With DD-r2SCANH, we obtain for a Ba_Sr center in LiSrBi [Pnma] (1/8 substitution) a computed maximum bandgap in the neighbourhood of the Fermi energy of 1.322 eV and a computed E_gap (HOMO-LUMO) of 1.322 eV.
With optB88-vdW, we obtain for Au substituting for Cd (site 1 of 2) in Cd3ZnTe4 [P-4m2] (1 in 12) a computed maximum bandgap in the neighbourhood of the Fermi energy of 0.400 eV and a computed E_gap (HOMO-LUMO) of 0.000 eV.
Calculations on KTaO3 [Pm-3m] with B3LYP yield a computed maximum bandgap in the neighbourhood of the Fermi energy of 3.739 eV and a computed E_gap (HOMO-LUMO) of 3.739 eV. Experiment gives it a band gap of 3.6 eV (powder, diffuse reflectance absorption spectroscopy).
Calculations on a sheet of YBiO2I2 with hybrid DFT (HSE06) yield a computed maximum bandgap in the neighbourhood of the Fermi energy of 2.671 eV and a computed E_gap (HOMO-LUMO) of 2.671 eV.
With hybrid DFT (HSE06), we obtain for La4YLuO9 [Cm] a computed maximum bandgap in the neighbourhood of the Fermi energy of 5.436 eV and a computed E_gap (HOMO-LUMO) of 5.436 eV.
Calculations on a neutral In-on-Sc antisite (site 1 of 4) in Sc4InAl2N7 [Cm] (42-atom cell) with vdW-DF yield a computed maximum bandgap in the neighbourhood of the Fermi energy of 1.224 eV and a computed E_gap (HOMO-LUMO) of 1.224 eV.
With hybrid DFT (HSE06), we obtain for Sr2GeO4 [P21/c] a computed maximum bandgap in the neighbourhood of the Fermi energy of 5.486 eV and a computed E_gap (HOMO-LUMO) of 5.486 eV.
Calculations on a V_P^{0} center (4-fold site) in SrMg5P4 [P-3m1] (40-atom supercell) with DFT (r2SCAN) (remark: doubtful: the k-mesh, or the interpolation on it, may be too coarse) yield a computed maximum bandgap in the neighbourhood of the Fermi energy of 0.769 eV and a computed E_gap (HOMO-LUMO) of 0.000 eV.
Calculations on an Al_Si center in Na2In2SiS6 [Cc] (1/4 substitution) with DFT (PBEsol) yield a computed maximum bandgap in the neighbourhood of the Fermi energy of 1.937 eV and a computed E_gap (HOMO-LUMO) of 0.240 eV. Experiment gives undoped Na2In2SiS6 (monoclinic, Cc) a band gap of 3.27 eV.
With hybrid DFT (HSE06), we obtain for SrScAgSSe2 [Cmcm] a computed maximum bandgap in the neighbourhood of the Fermi energy of 1.909 eV and a computed E_gap (HOMO-LUMO) of 1.909 eV.
Calculations on Rh2O3 (rhodium(III) oxide) [Pbcn] with hybrid DFT (HSE06) yield a computed maximum bandgap in the neighbourhood of the Fermi energy of 2.597 eV and a computed E_gap (HOMO-LUMO) of 2.597 eV. As measured, Rh2O3 (corundum, R-3c) has an optical gap of 1.22 eV (298 K, indirect, reflectance).
Calculations on InGa3Al3Sb7 [P1] with AM05 yield a computed maximum bandgap in the neighbourhood of the Fermi energy of 0.428 eV and a computed E_gap (HOMO-LUMO) of 0.428 eV.
Calculations on a Se_Ge center in post-perovskite magnesium metagermanate (1/6 substitution) with optB88-vdW yield a computed maximum bandgap in the neighbourhood of the Fermi energy of 2.438 eV and a computed E_gap (HOMO-LUMO) of 2.438 eV. In experiments on undoped MgGeO3 (Pbca), the optical gap is 5.68 eV (polycrystal, 295 K, diffuse reflectance).
Calculations on a P_Al^{0} center (site 3 of 6) in Al3PAs2 [Pm] (48-atom supercell) with DD-PBE0 yield a computed maximum bandgap in the neighbourhood of the Fermi energy of 0.920 eV and a computed E_gap (HOMO-LUMO) of 0.756 eV.
Calculations on Bi substituting for Hg (site 2 of 2) in Hg2SiS4 [I-4] (1 in 10) with DFT (LDA) yield a computed maximum bandgap in the neighbourhood of the Fermi energy of 1.056 eV and a computed E_gap (HOMO-LUMO) of 0.000 eV.
Calculations on BeZn3Te4 [I-42m] with hybrid DFT (HSE06) yield a computed maximum bandgap in the neighbourhood of the Fermi energy of 2.684 eV and a computed E_gap (HOMO-LUMO) of 2.684 eV.
Calculations on a Ge_Al center (site 3 of 3) in In4GaAl3P8 [Pm] (1/6 substitution) with hybrid DFT (HSE06) (remark: doubtful) yield a computed maximum bandgap in the neighbourhood of the Fermi energy of 0.387 eV, a total spin moment ms of the cell of 0.500 μ_B and a max. atomic spin moment ms of 0.045 μ_B.
Calculations on an As_O center (5-fold site) in Cs3ReO4 [Imm2] (with 25% arsenic) with HSEsol (remark: doubtful: the run may have ended in a false, metastable or unconverged electronic or spin state) yield a computed maximum bandgap in the neighbourhood of the Fermi energy of 1.992 eV and a computed E_gap (HOMO-LUMO) of 0.000 eV.
Calculations on Cs2MoOBr5 [I4mm] with hybrid DFT (HSE06) yield a computed maximum bandgap in the neighbourhood of the Fermi energy of 2.495 eV, a computed E_gap (HOMO-LUMO) of 2.495 eV and a max. atomic spin moment ms of 0.480 μ_B.
With hybrid DFT (HSE06), we obtain for a Li_i^{0} center in RbKPb2As2 [P3m1] (24-atom supercell) a computed maximum bandgap in the neighbourhood of the Fermi energy of 0.551 eV and a computed E_gap (HOMO-LUMO) of 0.000 eV.
With vdW-DF3-opt1, we obtain for Zn2Si2P3As [C2] a computed maximum bandgap in the neighbourhood of the Fermi energy of 1.170 eV and a computed E_gap (HOMO-LUMO) of 1.170 eV.
Calculations on ilmenite NiTiO3 [R-3] with CAM-B3LYP (remark: not the ground state) yield a computed maximum bandgap in the neighbourhood of the Fermi energy of 7.020 eV, a computed E_gap (HOMO-LUMO) of 7.020 eV and a max. atomic spin moment ms of 1.735 μ_B. As measured, it has an ordered moment of 2.25 μB (for Ni).
Calculations on SrPdBi2O6 [R3] with hybrid DFT (HSE06) yield a computed maximum bandgap in the neighbourhood of the Fermi energy of 2.219 eV and a computed E_gap (HOMO-LUMO) of 2.219 eV.
With HISS, we obtain for Ba2MnAs2O8 [P-1] a computed maximum bandgap in the neighbourhood of the Fermi energy of 4.689 eV, a computed E_gap (HOMO-LUMO) of 4.689 eV and a max. atomic spin moment ms of 4.390 μ_B.